Y3NiAl3Ge2 (P-62m): calculated and measured properties

Volume
- calculated, AM05: 18.78 Å³/atom
- calculated, MACE-MPA-0 (machine-learned potential): 19.61 Å³/atom
- calculated, r2SCAN: 19.27 Å³/atom
- calculated, MS2: 19.06 Å³/atom
- calculated, r2SCAN+rVV10: 19.11 Å³/atom
- calculated, PBE: 19.47 Å³/atom
- calculated, PBEsol: 18.81 Å³/atom
- calculated, GAM: 18.99 Å³/atom
- calculated, PET-OMat-S (machine-learned potential): 19.42 Å³/atom
- calculated, LDA: 18.27 Å³/atom
- lab: 19.31 Å³/atom (diffraction)

Lattice constant a
- calculated, r2SCAN: 6.938 Å
- calculated, PBEsol: 6.879 Å
- lab: 6.948 Å (diffraction)

Lattice constant c
- calculated, PBEsol: 4.129 Å
- calculated, r2SCAN: 4.161 Å
- lab: 4.157 Å (ordered Fe2P-type variant)